KLaSn2O6 in P4/mmm, No. 123, +1% uniaxial strain along [001]
functional: PBEsol
atomic volume: 13.5 Å3/atom

α-PbO2-type SnO2 in Pbcn, No. 60
functional: rigid-ion Morse (force field)
atomic volume: 11.8 Å3/atom
experiment: SnO2 (P42/mnm): volume = 11.92 Å³/atom (diffraction)

cubic perovskite KCdF3
functional: PET-MAD-S 1.6 (machine-learned potential)
atomic volume: 16.8 Å3/atom
experiment: KCdF3 (Pnma): volume = 16.13 Å³/atom (diffraction)

Ga2AlBAs4 in P3m1, No. 156, -1.5% uniaxial strain along [1-100]
functional: GFN1-xTB (tight binding)
atomic volume: 20.5 Å3/atom